Relaxed structures from a DFT study of K on Ti's site in BaTiO3 (P4mm)

They can include metastable forms and reference structures, such as a clean host or a free molecule. Learned potentials proposed many of the starting structures, and made any amorphous part.

A periodic cell (Ba12KO36Ti11, charge -3), relaxed in r2SCAN with forces of up to 0.23 eV/Å left:
60
Lattice="-3.972 -7.944 -4.1134 3.972 -7.944 4.1134 -7.944 3.972 4.1134" pbc="T T T"
Ti -6.024 -5.96 -2.153
O -1.967 -11.977 -1.971
O -1.976 -8.24 -1.953
O -6.005 -7.937 -2.014
O -8.005 -5.913 -1.971
O -4.267 -5.919 -1.928
Ba 0.013 -15.853 0.013
O -5.926 -9.897 -0.021
Ba -3.963 -7.931 -0.045
Ba -3.937 -3.986 -0.046
Ba -7.973 -3.946 -0.004
O -2.026 -13.883 0.087
O -1.949 -9.984 0.113
O -6.013 -5.925 0.126
O -5.906 -2.002 0.054
O -1.967 -1.922 0.134
O -1.998 -5.968 0.304
Ti -9.938 -6.025 1.948
Ti -5.902 -1.998 1.93
Ti -5.968 -9.931 1.997
O -3.934 -9.891 2.019
Ti -2.013 -9.939 1.965
O -5.939 -7.913 2.042
Ti -5.962 -5.961 1.97
K -9.945 -1.983 2.024
Ti -1.984 -1.991 2.025
O -2.047 -11.867 2.13
O 0.004 -9.856 2.08
O -7.921 -6.032 2.11
Ti -2 -5.974 2.075
O 0.01 -5.967 2.132
O -5.893 -3.989 2.086
O -1.993 -3.979 2.142
O 0.004 -2.061 2.072
O -7.656 -1.992 2.147
O -3.916 -2.009 2.109
O -5.9 0.018 2.079
O 2.036 -11.611 2.167
O -1.995 -7.956 2.16
O 2.023 -7.871 2.156
O -3.988 -5.984 2.163
O -5.929 -9.923 3.805
Ba -7.929 -7.98 4.12
Ba -4.004 -7.965 4.115
Ba 0.006 -7.951 4.099
Ba -3.952 -3.956 4.091
Ba -0.015 -3.956 4.098
Ba -7.985 -3.947 4.052
Ba -7.989 -0.02 4.064
Ba -3.951 -0.013 4.08
O -1.986 -5.983 4.217
O -5.974 -5.891 4.188
O -5.931 -1.986 4.229
O -5.971 1.934 4.166
Ti -2.008 -5.965 6.1
Ti -5.995 -5.882 6.076
O -1.964 -3.97 6.135
Ti -5.967 -1.981 6.079
O -3.929 -5.868 6.217
O -3.97 -1.975 6.15

A periodic cell (Ba12KO36Ti11, charge -1), relaxed in r2SCAN with forces of up to 0.16 eV/Å left:
60
Lattice="-3.972 -7.944 -4.1134 3.972 -7.944 4.1134 -7.944 3.972 4.1134" pbc="T T T"
Ti -6.146 -5.937 -2.051
K -2.17 -5.764 -2.066
O -1.93 -11.946 -1.985
O -2.115 -8.114 -1.988
O -3.495 -7.579 -2.03
O -7.937 -5.875 -1.994
O -5.968 -7.869 -1.916
Ba -0.101 -7.87 -0.079
Ba -0.095 -3.953 -0.068
Ba -3.97 -11.881 0.004
O -5.911 -9.906 0.01
Ba -7.932 -7.937 -0.014
Ba -8.007 -3.889 0.02
O -5.885 -5.9 0.063
Ba -3.91 -3.867 0.068
O -5.892 -1.988 0.067
O -1.867 -13.885 0.231
O -1.95 -9.975 0.159
O -1.963 -1.865 0.186
Ba -3.993 -7.995 0.282
O -2.032 -5.963 0.33
Ti -9.995 -6.088 1.892
Ti -5.955 -1.936 1.942
Ti -6.028 -9.933 2.019
Ti -1.979 -9.901 2.016
O -7.998 -5.873 2.043
Ti -5.958 -5.888 1.973
O -3.897 -10.004 2.1
O 0.001 -9.785 2.084
O -6.012 -7.879 2.054
O 1.968 -7.825 2.075
Ti -1.994 -5.897 2.104
O -5.918 -3.954 2.077
O 0.041 -2.162 2.081
O -7.736 -1.962 2.072
O -3.901 -1.961 2.118
Ti -1.958 -1.895 2.059
O -5.895 0.044 2.071
O -1.761 -11.985 2.169
O 1.986 -11.509 2.199
O -2.002 -7.965 2.193
O -4.02 -5.95 2.194
O 0.027 -5.918 2.151
O -1.999 -3.976 2.16
O -5.984 -9.913 3.818
Ba -7.952 -7.898 4.035
Ba -3.972 -3.91 4.05
Ba -4.039 -7.96 4.115
Ba 0.016 -7.916 4.105
O -6.034 -5.862 4.117
O -5.992 1.928 4.142
O -1.964 -5.971 4.211
O -5.984 -1.933 4.178
Ti -6.066 -5.821 5.977
Ti -6.001 -1.963 6.001
O -3.942 -5.898 6.103
Ti -2.087 -5.948 6.063
O -1.974 -3.991 6.132
O -3.994 -1.968 6.093
Ba -4.013 -3.985 7.973

A periodic cell (Ba12KO36Ti11, charge +1), relaxed in r2SCAN with forces of up to 0.52 eV/Å left:
60
Lattice="-3.972 -7.944 -4.1134 3.972 -7.944 4.1134 -7.944 3.972 4.1134" pbc="T T T"
Ti -6.12 -5.897 -2.072
O -1.947 -11.891 -2.009
O -2.939 -8.016 -2.014
O -3.952 -7.115 -2.024
O -7.901 -5.928 -1.997
O -5.908 -7.934 -1.949
Ba -3.967 -11.875 0.031
O -5.921 -9.915 0.017
Ba -7.908 -7.933 0.007
Ba -7.942 -3.903 -0.025
Ba -3.896 -3.916 0.024
O -5.857 -1.983 0.044
O -1.958 -9.894 0.085
O -9.948 -5.933 0.12
O -5.89 -5.914 0.068
O -1.948 -1.924 0.139
O -1.881 -13.886 0.214
Ba -4.021 -7.995 0.349
O -2.024 -5.986 0.335
Ti -5.885 -1.93 1.915
Ti -6.015 -9.92 2.032
Ti -1.957 -9.876 1.999
Ti -9.927 -6.125 1.967
Ti -5.907 -5.862 1.999
Ti -1.955 -1.993 2.041
O -1.804 -11.976 2.138
O 1.929 -11.61 2.107
O -3.884 -9.985 2.099
O 0.001 -9.817 2.062
O -6.023 -7.881 2.08
O 1.964 -7.844 2.051
Ti -1.946 -5.935 2.1
O -8.05 -5.767 2.077
O -5.86 -3.966 2.07
O -1.952 -3.957 2.142
O 0.014 -2.09 2.115
O -7.647 -2.012 2.088
O -3.869 -1.953 2.114
K -9.906 -1.917 2.066
O -5.859 0.039 2.095
O -1.972 -7.958 2.186
O -3.996 -5.956 2.194
O 0.037 -5.901 2.155
O -5.986 -9.969 3.83
Ba -7.988 0.007 4.024
Ba -4.021 -7.969 4.122
Ba -7.907 -7.915 4.07
Ba 0.047 -7.932 4.09
O -6.007 -5.866 4.129
Ba -7.958 -3.902 4.082
Ba -3.951 -3.924 4.065
O -1.95 -5.979 4.21
O -5.945 -1.93 4.209
Ti -6.038 -5.893 6.002
Ti -2.062 -5.949 6.044
Ti -5.966 -2.004 6.017
O -3.936 -5.95 6.117
O -1.957 -4.016 6.125
O -3.999 -1.962 6.125
Ba -4.014 -4.014 7.923

A periodic cell (Ba12KO36Ti11, charge -1), relaxed in r2SCAN with forces of up to 0.15 eV/Å left:
60
Lattice="-3.972 -7.944 -4.1134 3.972 -7.944 4.1134 -7.944 3.972 4.1134" pbc="T T T"
O -1.933 -11.979 -1.981
O -1.956 -8.225 -1.965
K -2.457 -5.955 -2.031
O -5.924 -7.884 -1.904
O -7.957 -5.932 -1.937
Ti -6.147 -5.964 -1.799
Ba -0.068 -7.905 -0.058
Ba -3.959 -11.906 0.022
O -5.905 -9.922 -0.003
O -5.793 -5.923 0.029
Ba -0.081 -4.007 -0.044
Ba -3.932 -8.037 0.079
Ba -8.021 -3.896 0.086
Ba -3.914 -3.875 0.09
O -5.907 -1.973 0.088
O -1.962 -1.921 0.145
O -1.883 -13.873 0.202
O -1.939 -9.985 0.156
O -1.993 -5.963 0.333
O -0.673 -13.872 1.06
Ti -9.981 -6.019 1.922
Ti -1.997 -9.966 2.026
O -5.901 -7.891 2.028
O -7.842 -5.978 2.002
Ti -5.987 -1.973 1.968
O -5.923 -11.937 2.053
O 2.003 -11.629 2.132
Ti -5.981 -9.957 2.063
O -3.908 -9.928 2.05
O 0.018 -9.838 2.104
O 2.042 -7.874 2.133
Ti -1.99 -6.003 2.116
Ti -5.928 -5.935 2.094
O -5.89 -3.976 2.07
O 0.03 -2.06 2.092
O -7.777 -1.98 2.1
O -3.903 -1.979 2.116
Ti -1.982 -2.009 2.094
O -5.901 0.013 2.102
O -1.954 -11.905 2.229
O -1.975 -7.95 2.186
O -3.952 -5.958 2.194
O 0.078 -5.964 2.216
O -1.962 -3.961 2.165
O -5.924 -9.908 3.854
Ba -7.888 -7.801 3.99
Ba -7.914 3.838 4.032
Ba 0.032 -7.957 4.148
O -5.974 -5.873 4.136
Ba -3.944 -3.951 4.105
Ba -3.969 -0.046 4.142
Ba -4.023 -7.99 4.151
O -1.946 -5.981 4.244
O -5.958 -1.987 4.183
O -5.973 1.914 4.157
Ti -5.952 -1.988 6.011
Ti -2.058 -5.986 6.104
Ti -6.03 -5.893 6.092
O -3.96 -1.982 6.148
O -3.93 -5.925 6.165

A periodic cell (Ba12KO36Ti11, charge +1), relaxed in r2SCAN with forces of up to 0.12 eV/Å left:
60
Lattice="-3.972 -7.944 -4.1134 3.972 -7.944 4.1134 -7.944 3.972 4.1134" pbc="T T T"
O -1.956 -11.934 -2.02
O -3.832 -9.779 -1.992
O -2.981 -8.557 -1.993
O -5.948 -7.908 -1.951
K -2.319 -6.201 -2.016
O -7.949 -5.928 -1.986
Ti -6.125 -5.992 -1.821
O -5.914 -9.899 -0.041
Ba -7.91 -7.987 0.015
Ba 0.019 -7.918 0.045
O -5.839 -5.917 -0.01
Ba -7.923 -3.9 -0.012
O -1.947 -1.94 -0.027
Ba -3.908 -11.89 0.055
O -1.915 -9.921 0.141
O -9.881 -5.989 0.068
Ba -3.905 -3.929 0.082
O -5.897 -1.972 0.094
O -1.814 -13.861 0.189
Ba -3.991 -7.949 0.286
O -1.96 -5.958 0.35
O -0.628 -13.891 1.092
Ti -9.76 -6.15 1.902
O 1.933 -11.732 2.046
Ti -1.94 -9.966 2.014
O -5.989 -7.839 2.047
Ti -5.994 -2.009 1.962
Ti -5.936 -9.976 2.098
O -3.935 -9.904 2.06
O 0.014 -9.852 2.107
Ti -1.873 -6.011 2.133
O -7.97 -5.783 2.054
O -5.873 -3.959 2.066
O -1.804 -3.849 2.122
O -7.778 -2.045 2.105
O -3.883 -1.992 2.097
O -5.894 0.019 2.1
O -1.965 -11.872 2.19
Ti 1.946 -9.956 2.168
O -1.951 -7.915 2.205
Ti -5.829 -5.908 2.213
O -3.942 -5.915 2.18
O 0.096 -5.948 2.232
Ti -2.057 -1.962 2.189
O -5.93 -9.943 3.865
Ba -7.993 -0.06 4.048
Ba -7.843 -7.812 4.054
O -5.954 -5.879 4.073
Ba -3.92 -3.98 4.123
Ba -4.01 -8.002 4.183
Ba 0.038 -7.959 4.15
O -1.941 -5.954 4.227
O -5.935 -1.965 4.172
Ti -5.894 -2.039 5.99
Ti -2.023 -6.014 6.08
O -1.956 -3.975 6.141
O -5.937 -3.907 6.146
O -3.973 -1.97 6.135
O -3.926 -5.979 6.156
Ba -3.975 -4.068 8.006

A periodic cell (Ba26KO78Ti25, charge -3), relaxed in r2SCAN with forces of up to 0.18 eV/Å left:
130
Lattice="11.9159 3.972 0 0 11.9159 -4.1134 3.972 0 12.3402" pbc="T T T"
O 6.015 13.907 -4.064
Ti 1.991 9.877 -2.209
Ti 9.932 9.945 -2.151
Ti 5.954 9.955 -2.172
Ti 9.945 13.918 -2.176
O 1.999 7.882 -2.015
O 5.98 7.93 -2.016
O 4.023 9.868 -2.044
O 7.967 9.902 -2.016
O 11.92 9.913 -2.011
O 2.004 11.618 -1.963
O 6.034 11.876 -2.038
O 9.935 11.901 -2.018
O 11.904 13.844 -2.043
O 8.027 13.882 -1.996
O 2.006 1.988 -0.329
Ba 7.941 3.98 -0.056
Ba 3.951 3.956 -0.021
O 9.89 5.973 0.041
Ba 11.951 7.93 -0.019
Ba 3.985 7.96 -0.044
Ba 7.934 7.968 -0.042
Ba 7.946 11.937 -0.024
Ba 11.914 11.932 -0.047
Ba 3.976 11.951 -0.05
O 1.991 6.006 0.053
O 5.954 5.97 0.079
O 1.998 9.904 0.127
O 9.939 9.948 0.086
O 5.957 9.953 0.085
O 9.968 13.932 0.097
Ti 6.029 2.003 1.933
Ti 1.987 6.036 1.919
Ti 5.948 5.967 1.938
Ti 9.864 5.956 1.916
Ti 5.958 9.941 1.946
Ti 9.935 9.932 1.936
K 1.991 2.001 2.015
Ti 1.989 9.951 1.954
Ti 9.937 13.911 1.951
O 6.02 4.016 2.069
O 9.883 3.962 2.069
O 7.881 6.009 2.121
O 4.01 6.051 2.083
O 5.977 7.992 2.079
O 9.869 8.016 2.075
O 3.993 9.969 2.095
O 7.945 9.987 2.089
O 11.889 10.018 2.078
O 5.962 11.927 2.086
O 9.927 11.96 2.091
O 11.928 13.94 2.099
O 4.288 1.976 2.162
O 2.004 4.294 2.183
O 11.61 6.003 2.164
O 1.996 8.037 2.151
Ba 3.977 3.963 4.067
Ba 7.939 3.977 4.094
Ba 11.938 4.002 4.054
Ba 11.933 7.947 4.059
Ba 3.985 7.964 4.083
Ba 7.94 7.963 4.077
Ba 3.995 11.925 4.085
Ba 7.945 11.936 4.068
Ba 11.919 11.939 4.083
O 5.945 5.969 4.21
O 9.88 5.974 4.248
O 5.969 9.918 4.199
O 9.944 9.941 4.218
O 9.975 13.915 4.209
O 13.922 13.922 4.24
O 6.022 2 4.253
O 13.905 9.998 4.26
O 1.977 2.006 4.42
Ti 5.959 1.991 6.137
Ti 5.962 5.963 6.063
Ti 9.939 5.962 6.073
Ti 5.963 9.944 6.064
Ti 9.937 9.938 6.068
Ti 13.911 9.934 6.078
O 5.973 11.894 6.122
Ti 9.919 13.913 6.069
Ti 13.902 13.912 6.081
O 3.987 2.009 6.244
O 7.988 2.017 6.212
O 5.962 4.008 6.199
O 9.938 3.997 6.217
O 3.978 5.973 6.217
O 7.935 5.975 6.226
Ti 13.91 5.964 6.181
O 5.968 7.951 6.188
O 9.934 7.967 6.22
O 3.993 9.949 6.218
O 7.961 9.948 6.213
O 11.918 9.948 6.22
O 9.94 11.924 6.217
O 13.918 11.941 6.244
O 11.949 13.916 6.207
O 13.906 3.985 6.269
O 11.885 5.981 6.259
O 13.903 7.99 6.265
O 5.989 1.999 8.19
Ba 3.995 3.983 8.2
Ba 7.945 3.973 8.188
Ba 11.913 3.976 8.206
Ba 3.979 7.943 8.178
Ba 7.955 7.945 8.178
Ba 11.913 7.961 8.208
Ba 11.93 11.92 8.185
Ba 7.93 11.951 8.205
O 5.962 5.985 8.305
O 9.919 5.965 8.337
O 13.877 5.975 8.347
O 5.973 9.895 8.257
O 9.942 9.937 8.313
O 13.912 9.941 8.341
O 13.921 13.916 8.311
O 3.951 1.989 10.242
Ti 5.955 1.996 10.21
O 8.001 1.991 10.244
O 5.972 4 10.24
Ti 5.963 5.958 10.17
Ti 9.927 5.974 10.188
Ti 13.906 5.972 10.209
O 9.937 3.975 10.335
O 13.924 3.986 10.349
O 7.957 5.945 10.329
O 11.912 5.955 10.317
O 13.918 7.943 10.344
Ba 4.015 0.029 12.316

A periodic cell (Ba26KO78Ti25, charge -1), relaxed in r2SCAN with forces of up to 0.11 eV/Å left:
130
Lattice="11.9159 3.972 0 0 11.9159 -4.1134 3.972 0 12.3402" pbc="T T T"
Ti 1.949 9.885 -2.161
Ti 9.889 9.943 -2.156
Ti 5.92 9.957 -2.136
Ti 9.899 13.89 -2.121
O 2.011 7.865 -1.999
O 5.984 7.89 -1.995
O 4.017 9.853 -2.009
O 7.956 9.903 -1.989
O 11.918 9.946 -2.047
O 5.983 11.88 -2.003
O 9.912 11.899 -1.986
O 11.902 13.829 -1.997
O 8.009 13.906 -1.978
O 2.001 11.641 -1.948
O 2 1.979 -0.295
Ba 11.956 8.083 -0.131
Ba 3.897 3.926 0.023
Ba 7.926 3.95 0.006
Ba 3.96 7.952 -0.022
Ba 7.936 7.953 -0.002
Ba 3.926 11.947 -0.041
Ba 7.921 11.92 -0.005
Ba 11.893 11.916 -0.02
O 5.977 1.999 0.097
O 1.978 6.009 0.097
O 5.94 5.95 0.101
O 5.957 9.919 0.107
O 9.922 9.919 0.138
O 9.942 13.895 0.142
O 10.001 5.969 0.192
O 1.981 9.881 0.154
O 11.2 5.976 1.055
K 1.509 1.989 2.047
Ti 5.9 2.003 2.003
Ti 1.922 6.01 1.965
Ti 5.852 5.952 1.975
Ti 1.986 9.907 1.995
Ti 5.943 9.915 1.968
Ti 9.907 9.891 1.989
Ti 9.908 13.848 1.997
O 4.121 1.989 2.116
O 5.976 4.011 2.114
O 3.99 6.028 2.106
O 5.973 7.954 2.102
O 3.979 9.943 2.117
O 7.938 9.945 2.116
O 11.87 10.01 2.123
O 5.95 11.907 2.089
O 9.908 11.941 2.133
O 11.907 13.927 2.122
O 9.924 3.992 2.21
O 1.973 4.257 2.2
O 7.899 5.972 2.15
O 1.982 8.019 2.182
O 9.908 7.967 2.2
Ti 9.706 5.917 2.312
Ba 3.915 3.932 4.087
O 10.026 5.968 4.144
Ba 3.96 7.954 4.118
Ba 3.982 11.897 4.097
Ba 7.92 11.924 4.104
Ba 11.893 11.936 4.126
O 5.964 1.984 4.231
Ba 7.884 3.907 4.18
Ba 11.926 3.878 4.198
O 5.933 5.959 4.214
Ba 7.906 7.98 4.163
Ba 11.916 8.035 4.208
O 5.964 9.904 4.201
O 9.951 13.91 4.234
O 9.92 9.95 4.261
O 13.887 9.994 4.289
O 13.894 13.906 4.251
O 1.879 1.997 4.413
Ti 5.938 5.945 6.069
Ti 5.942 9.916 6.068
Ti 13.897 9.936 6.12
Ti 9.903 9.968 6.115
O 5.954 11.877 6.132
Ti 9.878 13.924 6.108
Ti 13.859 13.891 6.091
O 3.948 1.992 6.233
Ti 5.932 1.957 6.174
O 7.959 1.998 6.225
O 5.944 3.999 6.205
O 9.926 4.013 6.224
Ti 13.893 5.937 6.178
O 3.97 5.973 6.239
O 7.959 5.961 6.189
O 5.966 7.935 6.202
O 9.92 7.939 6.231
O 3.988 9.902 6.202
O 7.944 9.936 6.237
O 11.899 9.94 6.244
O 11.94 13.908 6.237
O 13.885 3.978 6.284
Ti 9.94 5.944 6.262
O 11.858 5.972 6.296
O 13.883 7.987 6.282
O 9.921 11.92 6.255
O 13.896 11.939 6.274
Ba 4.01 11.784 8.115
O 5.951 1.982 8.169
Ba 11.9 3.946 8.248
Ba 3.985 3.981 8.197
Ba 7.917 3.952 8.21
Ba 3.958 7.934 8.202
Ba 7.938 7.952 8.2
Ba 11.892 7.971 8.243
Ba 11.89 11.938 8.225
O 9.926 5.948 8.316
O 5.977 5.978 8.301
O 13.858 5.965 8.333
O 5.958 9.873 8.296
O 9.925 9.927 8.347
O 13.881 9.946 8.346
Ba 7.881 11.96 8.252
O 13.907 13.924 8.363
Ti 13.908 5.955 10.144
O 5.957 3.987 10.244
Ti 5.95 5.978 10.153
O 3.933 1.988 10.254
Ti 5.924 1.99 10.262
O 7.978 1.989 10.254
O 7.972 5.928 10.335
Ti 9.897 5.97 10.252
O 13.908 7.944 10.341
O 9.94 3.969 10.355
O 13.916 3.978 10.352
O 11.954 5.944 10.415

A periodic cell (Ba26KO78Ti25, charge +1), relaxed in r2SCAN:
130
Lattice="11.9159 3.972 0 0 11.9159 -4.1134 3.972 0 12.3402" pbc="T T T"
Ti 2.163 9.742 -2.171
Ti 9.991 9.933 -2.142
Ti 6.06 9.973 -2.128
Ti 9.8 13.923 -2.091
O 0.02 5.995 -2.031
O 2.011 7.929 -2.01
O 5.954 7.949 -1.992
O 7.975 9.949 -1.99
O 3.961 10.058 -1.984
O 0.964 11.301 -1.985
O 6.036 11.889 -1.991
O 10.039 11.991 -1.967
O 7.992 13.903 -1.976
O 12.038 14.052 -1.944
O 2.018 1.958 -0.315
Ba 11.985 8.04 -0.11
Ba 3.915 3.905 0.006
Ba 7.928 3.958 -0.019
Ba 4.002 7.938 0.008
Ba 7.968 7.949 0.005
Ba 7.955 11.915 0.021
Ba 11.93 11.926 0.023
O 5.993 1.995 0.092
O 5.946 5.948 0.091
O 1.999 6.007 0.077
O 2.031 9.937 0.124
O 5.973 9.918 0.101
O 9.947 9.928 0.123
Ba 4.014 11.944 0.058
O 9.939 13.903 0.142
O 10.072 5.969 0.235
O 11.259 5.944 1.131
Ti 1.955 5.951 1.947
K 1.66 1.744 2.039
Ti 5.897 1.978 1.992
Ti 5.869 5.935 1.966
Ti 2.021 9.898 1.973
Ti 5.984 9.904 1.965
Ti 9.945 9.866 1.979
Ti 9.916 13.825 2.016
O 4.121 1.887 2.11
O 5.961 3.988 2.106
O 1.927 4.175 2.133
O 3.987 5.989 2.097
O 7.899 5.962 2.128
O 5.97 7.936 2.093
O 1.995 8.01 2.136
O 3.993 9.936 2.115
O 7.945 9.936 2.108
O 11.889 10.006 2.106
O 5.955 11.901 2.085
O 9.918 11.943 2.129
O 11.914 13.918 2.126
O 9.891 3.986 2.247
O 9.914 7.973 2.186
Ti 9.713 5.889 2.321
Ba 3.921 3.91 4.067
Ba 3.97 7.935 4.092
Ba 7.927 7.962 4.144
Ba 3.999 11.887 4.078
Ba 7.945 11.909 4.088
Ba 11.919 11.918 4.1
O 5.974 1.986 4.243
Ba 7.873 3.92 4.199
O 5.939 5.956 4.216
O 9.999 5.985 4.161
Ba 11.94 7.993 4.167
O 5.982 9.891 4.187
O 9.946 9.941 4.241
O 9.966 13.907 4.216
O 13.905 13.892 4.233
O 13.908 9.962 4.266
O 1.905 1.962 4.409
Ba 11.846 3.939 4.395
Ti 5.979 9.887 6.035
Ti 5.949 5.94 6.064
Ti 9.947 9.934 6.079
Ti 13.921 9.908 6.092
O 5.973 11.88 6.106
Ti 9.919 13.902 6.08
Ti 13.88 13.856 6.052
O 3.963 1.995 6.239
Ti 5.96 1.964 6.181
O 7.965 1.994 6.231
O 5.952 4.006 6.213
Ti 13.924 5.932 6.181
O 3.978 5.987 6.241
O 7.956 5.984 6.208
O 5.976 7.95 6.208
O 9.934 7.962 6.233
O 3.995 9.895 6.177
O 7.961 9.935 6.213
O 11.919 9.939 6.233
O 9.939 11.927 6.239
O 11.942 13.914 6.222
O 9.906 4.032 6.261
O 13.902 3.979 6.302
Ti 9.943 5.949 6.287
O 11.864 5.981 6.296
O 13.902 7.988 6.271
O 13.904 11.943 6.25
Ba 3.966 11.811 7.981
Ba 7.985 11.94 8.148
O 5.969 1.986 8.176
Ba 7.941 3.947 8.214
Ba 4.008 3.977 8.187
Ba 7.992 7.935 8.173
Ba 3.974 7.951 8.181
Ba 11.924 7.981 8.236
Ba 11.93 11.938 8.197
Ba 11.916 3.946 8.257
O 5.985 5.995 8.322
O 9.938 5.974 8.317
O 13.866 5.987 8.319
O 6.026 9.909 8.332
O 9.942 9.94 8.368
O 13.914 9.97 8.367
O 13.915 13.944 8.395
Ti 13.931 5.955 10.119
Ti 5.962 1.934 10.239
O 3.944 1.998 10.233
O 7.994 1.994 10.239
O 5.971 4.016 10.242
Ti 5.997 5.901 10.159
O 9.945 3.996 10.338
O 13.892 4.01 10.312
O 7.967 5.963 10.332
Ti 9.93 5.968 10.258
O 13.926 7.978 10.336
O 11.944 5.988 10.407

A periodic cell (Ba26KO78Ti25, atomic moments summing to 0.9 μB), relaxed in r2SCAN with forces of up to 0.15 eV/Å left:
130
Lattice="11.9159 3.972 0 0 11.9159 -4.1134 3.972 0 12.3402" pbc="T T T"
O 5.994 13.901 -4.022
Ti 1.973 9.868 -2.183
Ti 9.884 9.934 -2.163
Ti 5.934 9.94 -2.137
Ti 9.919 13.841 -2.11
O 2.016 7.851 -2
O 5.974 7.919 -1.98
O 4.017 9.866 -2.006
O 7.954 9.909 -1.994
O 11.899 9.952 -2.027
O 1.975 11.622 -2.001
O 6.014 11.887 -2.002
O 9.898 11.913 -1.975
O 11.911 13.791 -2.009
O 8.036 13.962 -1.957
O 2.053 1.956 -0.169
Ba 11.809 8.207 -0.06
Ba 3.944 3.985 0.024
Ba 7.926 3.957 -0.022
Ba 3.972 7.957 -0.02
Ba 7.918 7.965 -0.022
Ba 3.95 11.921 -0.022
Ba 7.922 11.919 -0.003
Ba 11.909 11.938 -0.012
O 1.979 6.028 0.087
O 5.943 5.957 0.129
O 9.979 5.972 0.13
O 5.963 9.936 0.129
O 9.952 13.909 0.13
O 1.995 9.9 0.164
O 9.886 9.965 0.16
O 0.788 1.992 0.266
Ti 5.953 1.994 1.972
Ti 1.929 6.025 1.955
Ti 5.855 5.956 1.98
Ti 9.735 5.966 1.979
Ti 1.981 9.912 2.008
Ti 5.94 9.918 1.984
Ti 9.913 9.999 2.019
Ti 9.904 13.927 1.989
O 4.187 1.99 2.132
O 5.997 4.018 2.116
O 10.111 4.075 2.14
O 3.998 6.027 2.114
O 7.957 5.976 2.106
O 10.095 7.864 2.145
O 5.986 7.955 2.124
O 4.001 9.946 2.127
O 7.975 9.897 2.145
O 11.883 10.042 2.121
O 5.983 11.911 2.116
O 9.901 11.925 2.139
O 11.907 13.921 2.127
O 1.968 4.271 2.162
O 2.001 8.026 2.188
K 1.802 1.985 2.299
Ba 3.938 3.952 4.107
Ba 7.942 3.959 4.117
Ba 3.971 7.949 4.126
Ba 7.948 7.954 4.12
Ba 3.97 11.869 4.125
Ba 7.94 11.911 4.109
Ba 11.895 11.946 4.131
O 5.98 1.985 4.248
Ba 11.951 3.897 4.181
O 5.959 5.949 4.209
O 10.045 5.96 4.183
Ba 11.941 8.026 4.197
O 5.977 9.922 4.232
O 9.931 9.931 4.235
O 13.899 9.981 4.292
O 9.913 13.908 4.256
O 13.895 13.893 4.253
O 1.928 2.003 4.544
Ti 5.936 1.969 6.097
Ti 5.966 5.934 6.063
Ti 9.969 5.968 6.066
Ti 5.961 9.895 6.093
Ti 9.924 9.949 6.102
Ti 13.906 9.922 6.121
Ti 9.865 13.919 6.119
Ti 13.845 13.862 6.085
O 7.971 2 6.224
O 5.965 3.978 6.21
O 9.934 3.979 6.22
O 7.966 5.949 6.185
O 3.99 5.964 6.232
O 5.984 7.923 6.2
O 9.929 7.94 6.222
O 3.987 9.889 6.212
O 7.953 9.925 6.229
O 11.899 9.933 6.239
O 5.953 11.915 6.208
O 9.914 11.904 6.245
O 11.925 13.894 6.231
O 4 1.983 6.302
O 13.901 3.965 6.338
Ti 13.898 5.926 6.293
O 11.865 5.958 6.333
O 13.899 7.998 6.331
O 13.898 11.93 6.271
O 6.007 1.988 8.24
Ba 3.969 4.002 8.221
Ba 7.955 3.992 8.197
Ba 3.977 7.901 8.201
Ba 7.959 7.916 8.193
Ba 7.934 11.89 8.248
Ba 11.895 11.916 8.211
Ba 15.798 15.63 8.164
Ba 11.886 3.956 8.264
O 5.978 5.938 8.332
Ba 11.889 7.944 8.25
O 5.973 9.841 8.277
O 9.922 9.922 8.346
O 13.882 9.957 8.349
O 9.915 5.946 8.38
O 13.854 5.964 8.389
O 13.873 13.875 8.369
Ti 5.906 1.991 10.06
O 3.971 1.977 10.174
Ti 13.904 5.944 10.248
Ti 5.972 5.977 10.191
Ti 9.919 5.968 10.221
O 7.937 1.98 10.348
O 5.941 3.931 10.332
O 9.925 3.954 10.374
O 13.9 3.968 10.363
O 7.95 5.917 10.357
O 11.923 5.944 10.385
O 13.895 7.959 10.352

A periodic cell (Ba12KO36Ti11, charge +1), relaxed in HSE06 with forces of up to 0.15 eV/Å left:
60
Lattice="-3.972 -7.944 -4.1134 3.972 -7.944 4.1134 -7.944 3.972 4.1134" pbc="T T T"
O -1.955 -11.929 -2.025
O -3.808 -9.755 -1.981
O -2.977 -8.573 -1.984
O -5.972 -7.907 -1.951
K -2.303 -6.191 -2.016
O -7.942 -5.922 -1.987
Ti -6.133 -6.017 -1.821
Ba -3.92 -11.896 0.049
O -5.915 -9.898 -0.05
Ba 0.035 -7.944 0.047
O -5.826 -5.911 -0.036
Ba -7.905 -3.907 -0.028
O -1.948 -1.93 -0.032
O -9.88 -5.996 0.065
Ba -3.918 -3.919 0.102
O -5.895 -1.971 0.116
O -1.795 -13.847 0.221
O -1.911 -9.928 0.181
Ba -4.002 -7.963 0.292
O -1.958 -5.959 0.365
O -0.638 -13.878 1.091
Ti -9.762 -6.156 1.86
O -5.929 -11.911 2.029
O 1.947 -11.706 2.045
Ti -1.948 -9.989 1.994
O -5.987 -7.817 2.038
Ti -6.005 -2.014 1.951
Ti -5.944 -10.003 2.108
O -3.935 -9.895 2.056
O 0.022 -9.838 2.113
Ti -1.862 -6.037 2.119
O -7.992 -5.776 2.052
O -5.859 -3.96 2.064
O -1.806 -3.833 2.118
O -7.757 -2.045 2.11
O -3.873 -1.994 2.106
O -5.895 0.023 2.098
O -1.978 -11.854 2.196
Ti 1.928 -9.963 2.192
O -1.952 -7.904 2.212
O 0.091 -5.952 2.229
Ti -5.814 -5.908 2.225
O -3.952 -5.916 2.181
Ti -2.072 -1.977 2.204
O -5.921 -9.932 3.838
Ba -7.847 -7.815 4.037
Ba -8.006 -0.064 4.038
Ba 0.028 -7.961 4.148
O -5.962 -5.879 4.057
Ba -3.917 -3.992 4.13
Ba -3.928 -0.055 4.126
Ba -4.009 -8.002 4.173
O -1.945 -5.951 4.243
O -5.939 -1.968 4.188
Ti -5.893 -2.043 5.972
Ti -2.034 -6.028 6.062
O -5.929 -3.891 6.149
O -3.971 -1.97 6.12
O -3.911 -5.966 6.164
Ba -3.99 -4.068 8.022
